First-principles data

r²SCAN gives epsilon-FeSi in P213 (-1.6% uniaxial strain along [111]) a V/N of 11 Å3/atom.

MACE-MPA-0+D3(BJ) (machine-learned potential) predicts that GePtRuSi in No. 4 ((010) plane strained biaxially by -2.25%) has a V/N of 14 Å3/atom.

PBEsol gives As$_{2}$CCa$_{2}$Sc$_{2}$ in No. 187 (+2.4% uniaxial strain parallel to [0001]) a V/N of 23 Å3/atom.

Stillinger-Weber (force field) predicts that wurtzite GaN ((0001) plane strained biaxially by +1.2%) has a V/N of 12 Å3/atom. Measurements on unstrained GaN (P63mc) find a volume of 11.52 Å³/atom (diffraction).

GFN1-xTB (tight binding) predicts that SiSn in I-4m2 (at 3 GPa) has a V/N of 18 Å3/atom.

PBE predicts that Ni3Cu3Sn2 in Amm2 (+1.2% biaxial strain in the (100) plane) has a V/N of 14 Å3/atom.

PET-MAD-S 1.6 (machine-learned potential) predicts that the niobium molybdenum chromium nitride Nb$_{3}$MoCrN$_{5}$ in No. 156 (under an applied pressure of 9 GPa) has a V/N of 10 Å3/atom.

r²SCAN gives zinc-blende ZnS in F-43m a V/N of 20 Å3/atom. In experiments on it, the volume is 20.51 Å³/atom (diffraction).

PBEsol predicts that nisbite (NiSb$_{2}$) ((010) plane strained biaxially by -1.6%) has a V/N of 20 Å3/atom. In experiments on unstrained NiSb2 (Pnnm), the volume is 20.95 Å³/atom (diffraction).

MACE-MPA-0 (machine-learned potential) gives AlCu in R-3m (-1% biaxial strain in the (0001) plane) a V/N of 13 Å3/atom. When unstrained AlCu (C2/m) is measured, the volume is 14.03 Å³/atom (diffraction).

PBEsol gives LaScO3 in P-3m1 a V/N of 13 Å3/atom. In the lab, LaScO3 (Pnma) shows a volume of 13.31 Å³/atom (diffraction).

PBE predicts that CSi9 in Cm (-1.2% uniaxial strain along [001]) has a V/N of 18 Å3/atom.

SevenNet-0 (machine-learned potential) predicts that RuCu9Al2 in P-3m1 (at 7.5 GPa) has a V/N of 12 Å3/atom.

PET-OMat-S (machine-learned potential) predicts that the chromium antimonide CrSb$_{2}$ in No. 43 ((010) plane strained biaxially by +3%) has a V/N of 25 Å3/atom. In experiments on unstrained CrSb2 (Pnnm), the volume is 22.59 Å³/atom (diffraction).

rSCAN predicts that LiF in Fm-3m (at 7.5 GPa) has a V/N of 7 Å3/atom. Experiment gives LiF (Fm-3m) at ambient pressure a volume of 8.17 Å³/atom (diffraction).

r²SCAN predicts that LiSc2Ga2 in P4/mbm (+1.2% biaxial strain in the (100) plane) has a V/N of 19 Å3/atom.

PBEsol predicts that AgAlO$_{12}$Sb$_{4}$ in No. 10 has a V/N of 12 Å3/atom.

PBE predicts that the yttrium scandium oxide YScO$_{3}$ in No. 194 has a V/N of 14 Å3/atom.

PET-MAD-S 1.6 (machine-learned potential) predicts that the strontium cadmium fluoride Sr$_{3}$CdF$_{8}$ in No. 221 has a V/N of 15 Å3/atom.

PBE+D3 predicts that the indium gallium aluminum antimonide InGa$_{2}$AlSb$_{4}$ in No. 160 has a V/N of 31 Å3/atom.

Stillinger-Weber (force field) gives Hg$_{2}$SSe in No. 156 a V/N of 27 Å3/atom.

rev-vdW-DF2 gives TaMoSe4 in P2/m a V/N of 21 Å3/atom.

PBE predicts that LuGa2AlS6 in R3 has a V/N of 20 Å3/atom.

PET-OMat-S (machine-learned potential) predicts that the tin silicide SnSi$_{3}$ in No. 44 has a V/N of 24 Å3/atom.

PBE gives beta-tridymite O$_{2}$Si in No. 194 ((10$\bar{1}$0) plane strained biaxially by -1.6%) a V/N of 17 Å3/atom. As measured, unstrained O2Si (P63/mmc) has a volume of 15.23 Å³/atom (diffraction).

LDA gives hcp Cd (under an applied pressure of 4 GPa) a V/N of 19 Å3/atom. Experiment gives Cd (P63/mmc) at ambient pressure a volume of 21.59 Å³/atom (diffraction).

PET-MAD-S 1.6 (machine-learned potential) predicts that the cadmium zinc sulfide Cd$_{3}$ZnS$_{4}$ in No. 6 has a V/N of 24 Å3/atom.

LDA predicts that CoNiGeSi in P4mm (+3% biaxial strain in the (100) plane) has a V/N of 12 Å3/atom.

PBEsol predicts that MnP-type NiSi in Pnma has a V/N of 12 Å3/atom. Experimentally, it has a volume of 12.10 Å³/atom (diffraction).

PBEsol predicts that Al2Ga2P3As in Pm (+1.6% uniaxial strain along [100]) has a V/N of 21 Å3/atom.

PBEsol gives the niobium tungsten silicide NbWSi in No. 189 a V/N of 15 Å3/atom.

SevenNet-l3i5 (machine-learned potential) predicts that Ti3Mn3Sn2 in P-6m2 (+0.5% uniaxial strain along [0001]) has a V/N of 16 Å3/atom.